First-principles data

Crystal, Symmetry, System, experiment, Method, Computed smallest direct gap [eV]
tetragonal PbTiO3, P4mm, -, -, mBJ, 3.048
TaVO5, P2/m, "+3% biaxial strain in the (001) plane, other dimensions held", -, HSEsol, 2.506
LaLuO3, "P-3m1, No. 164", -, "LaLuO3 (perovskite, Pnma): optical gap = 5.6 eV", DFT-PBEsol, 3.166
HfZrO4, C2/m, -, -, DFT-PBE, 3.662
HgMg7S6Se2, "Cm, No. 8", -, -, DFT-HSE06, 2.838
PbZnSSe, "P3m1, No. 156", -1.5% uniaxial deformation along [0001], -, HSE06@PBE, 0.994
Cd4SSe3, P3m1, -, -, GW (G₀W₀@PBEsol), 1.215
CuZn2InSe4, I-42m, at 2 GPa, -, DFT-HSE06, 1.405
PbHfO3, "P4mm, No. 99", -, "PbHfO3 (perovskite, Pbam): band gap = 3.4 eV (optical measurement)", DFT-r2SCAN, 3.101
Sb2As2Se3Te3, "Pm, No. 6", -, -, HSE06@PBE, 0.623
Ge3Si3N8, R-3m, +0.5% biaxial strain in the (0001) plane, -, HSE06@PBE, 2.796
BaCaHf2O6, "P4/mmm, No. 123", -, -, HSE06@PBE, 5.759